| formula | symmetry | case | method | remark | average volume per atom [Å³ per atom] | measured |
|---|---|---|---|---|---|---|
| tetragonal Ba2HfS2Se2 | I4/mmm, no. 139 | (001) biaxial strain, ε = +1.2% | PBEsol | - | 28.3 | - |
| tetragonal zinc tin antimonide (ZnSnSb2) | I-42d, no. 122 | (110) biaxial strain, ε = -0.75% | HISS | - | 30.8 | - |
| MgSnCu4 | F-43m | - | PET-OMat-S (machine-learned potential) | - | 14.7 | - |
| tetragonal WVPd4 | P4/mmm, no. 123 | - | PBEsol | - | 14.3 | - |
| tetragonal Y2PdAg | P4/mmm, no. 123 | - | PBEsol | - | 21.9 | - |
| ScZr2Al | P4/mmm | - | PET-OMAD-S (machine-learned potential) | - | 20.8 | - |
| BeMgCd2Te3Se | Cm | - | r²SCAN-L | - | 29.6 | - |
| η-Hf3N2 | - | - | LDA | - | 13.3 | - |
| hexagonal AgZr3 | P-6m2, no. 187 | - | WC | - | 21.1 | AgZr3 (P4/mmm): volume = 20.78 Å³/atom (diffraction) |
| tetragonal Nb3In | P4/mmm, no. 123 | - | HISS | - | 18.6 | Nb3In (Pm-3n): volume = 18.64 Å³/atom (diffraction) |
| orthorhombic Ti2MnVPt4 | Cmmm, no. 65 | - | PBEsol | doubtful | 14.3 | - |
| tetragonal K2Ba2BiSb | P-4m2, no. 115 | (100) biaxial strain, ε = -1.5% | CHGNet 0.3.0+D3(BJ) (machine-learned potential) | - | 45.8 | - |
| high-temperature hexagonal barium aluminum oxide | - | uniaxial strain ε = +1.5% along [0001] | r2SCAN | - | 15.0 | unstrained BaAl2O4 (P6322): volume = 14.82 Å³/atom (diffraction) |
| Cd4HgS3Te2 | R3m | - | Stillinger-Weber (force field) | - | 28.2 | - |
| cubic HfCo3 | Pm-3m, no. 221 | - | r2SCAN | - | 12.7 | - |
| Cd2HgSe3 | Cc | +0.75% biaxial strain in the (001) plane | HSEsol | - | 28.3 | - |
| tetragonal ordered W0.625Mo0.375 | P4/mmm, no. 123 | - | r²SCAN+SOC | - | 15.8 | - |
| hexagonal ScPt2Al | P63/mmc, no. 194 | - | r²SCAN+D3(BJ)-ATM | - | 16.8 | - |
| trigonal ordered Cd0.75Hg0.25S0.25Te0.75 | P3m1, no. 156 | uniaxial strain ε = -1% along [11-20] | Stillinger-Weber (force field) | - | 31.3 | - |
| CrB-type tantalum monoboride | - | (001) biaxial strain, ε = +0.8% | TM | - | 11.3 | unstrained TaB (Cmcm): volume = 11.21 Å³/atom (diffraction) |
| tetragonal YTa2Rh3 | P4/mmm, no. 123 | - | r2SCAN | - | 17.6 | - |
| Te | P3121 | at 1.5 GPa | PBEsol | - | 30.8 | Te (P3221) at ambient pressure: volume = 33.77 Å³/atom (diffraction) |
| rhombohedral Ba2AgCu2 | R-3m, no. 166 | - | HSE06 | - | 35.0 | - |
| cubic Nb3Zn | Pm-3m, no. 221 | - | HSE06 | - | 17.0 | - |
| γ-phosphorus(V) nitride | - | - | PBEsol | - | 9.3 | volume = 9.25 Å³/atom (diffraction) |
| CsBiS2 | R-3m | - | HSE06 | - | 30.5 | - |
| InAl4PAs4 | R3m | - | PET-OMat-S+D3(BJ) (machine-learned potential) | - | 23.3 | - |
| Ba2SrS3 | Immm | - | PBEsol | - | 30.1 | - |
| hexagonal Ti4MgC2P | P-6m2, no. 187 | - | r2SCAN | - | 14.1 | - |
| LaY2LuO6 | P3m1 | - | PBEsol | - | 13.7 | - |
| tetragonal YSc2InN4 | P4mm, no. 99 | (001) biaxial strain, ε = +0.75% | MS0 | - | 12.8 | - |
| monoclinic ordered CuAlSe0.5S1.5 | C2, no. 5 | uniaxial strain ε = +2% along [010] | SOGGA | - | 18.7 | - |